LDA run on hexagonal Co1 N2 W1 [P6₃mc] (remark: not the ground state; doubtful) finished: volume = 9.6 Å³/atom
PBEsol+DMFT run on NbW2Mo [F-43m] finished: largest lasting moment of a d shell in the paramagnet = 0.059 μB, largest instantaneous moment of a d shell = 1.731 μB, mass enhancement of the quasiparticles = 1.042
r²SCAN run on orthorhombic Cu1 Zn3 [Pmmm] finished: lowest optical phonon at the zone centre (negative if imaginary) = 107.6 cm⁻¹, electron-phonon coupling constant λ = 0.413, electrons' mean free path at 300 K = 17.05 nm
HSE run on rhombohedral Al3 V1 Zr2 [R3̄m], -1.2% uniaxial strain along [0001] finished: net moment = 0.30 μB/atom
LDA run on monoclinic Ge1 Li2 O4 Rb2 [C2/m] finished: hole mass (harmonic mean over directions) = 1.914 m_e
rVV10 run on monoclinic Ga4 S1 Se5 [Cm] finished: volume = 23.9 Å³/atom
r²SCAN run on monoclinic Al2 Cu2 S3 Se1 [C2] finished: volume = 19.1 Å³/atom
r²SCAN run on rhombohedral Cd1 Hg3 S1 Se3 [R3m] finished: energy of formation = -0.24 eV/atom
HSE run on tetragonal Ir2 V1 Zn1 [P4/mmm] finished: volume = 13.7 Å³/atom
HSE run on NiAs-type aluminum arsenide [P6₃/mmc], +1% uniaxial strain along [0001] finished: computed band gap = 0.00 eV; vs measured: unstrained AlAs (F-43m): band gap = 2.16 eV
r²SCAN run on monoclinic Ba1 Br2 H6 Sr3 [Cm] (remark: doubtful) finished: mean electron mass = 0.54 m_e
GGA-PBEsol run on CsK2ScP2O8 [P-3m1], +1.2% uniaxial strain along [11-20] finished: static permittivity = 10.7
HSE run on TiPt5P [P4/mmm], +2.25% shear strain between [110] and [001] (remark: without LO-TO splitting) finished: top optical phonon = 358 cm-1
GGA-PBEsol run on ScGa2Al2N5 [R3m] finished: energy of formation = -1.10 eV/atom
GGA-PBEsol run on trigonal Li1 Rh1 S2 [P3̄m1] (remark: doubtful) finished: static permittivity = 19.1
HSE06+D3(BJ) run on orthorhombic tellurium dioxide [Pmc2₁] finished: computed band gap = 4.39 eV; vs measured: TeO2 (α, P41212): optical gap = 3.75 eV
PET-OMat-S (machine-learned potential) run on monoclinic Al2 Cd3 Si2 Sr2 Zn1 [C2] finished: bulk modulus = 49 GPa
PET-OMAD-S (machine-learned potential) run on rhombohedral Hf2 Pd1 Te6 [R3̄] finished: shear modulus (Hill average) = 11.65 GPa, Young's modulus (Hill average) = 30.58 GPa, highest zone-centre vibration of the computed cell = 181.4 cm⁻¹, Poisson's ratio (Hill average) = 0.312, longitudinal speed of sound in a polycrystal = 2.292 km/s, transverse speed of sound in a polycrystal = 1.197 km/s
HSE run on tetragonal Ta1 Ti2 W5 [I4/mmm] finished: volume = 16.0 Å³/atom
PET-OMat-S (machine-learned potential) run on trigonal Nb1 P2 V1 [P3̄m1] finished: lowest optical phonon at the zone centre (negative if imaginary) = 199.4 cm⁻¹
PBEsol+D3 run on tetragonal Ag1 As1 Ca1 O4 [I4̄] (remark: doubtful: it includes the strain energy of another functional's geometry) finished: energy of formation = -1.54 eV/atom
GGA-PBEsol run on rhombohedral Mg1 Se5 Sn4 [R3̄m], -1% biaxial strain in the (0001) plane (remark: without LO-TO splitting) finished: top optical phonon = 232 cm-1
HSE run on cubic Ge1 Ir1 Mo1 [F4̄3m] finished: energy of formation = -0.16 eV/atom
PBEsol on HSE06 bands+SOC run on rhombohedral Ge1 Si1 [R3̄m], -0.75% biaxial strain in the (0001) plane (remark: doubtful) finished: hole mobility at 300 K (mean over directions) = 4515 cm²/(V s), hole mobility at 300 K (in the strained plane, on average) = 6245 cm²/(V s), hole mobility at 300 K (normal to the strained plane) = 1055 cm²/(V s)